DFT results

compound & space group & system & method & volume [Å³/atom] & measured \\
\hline
InBN$_2$ & P$\bar{6}$m2, hexagonal & - & LDA & 14.5 & - \\
AlYO$_3$ & R3m, rhombohedral & - & PBEsol & 11.7 & AlYO3 (P63/mmc): volume = 12.34 Å³/atom (diffraction) \\
SrLi$_4$N$_2$ & I4$_1$/amd, tetragonal & (001)-plane biaxial strain: -0.5% & PBEsol & 13.6 & - \\
W$_2$ZnCdO$_8$ & P2, monoclinic & - & LDA & 11.4 & - \\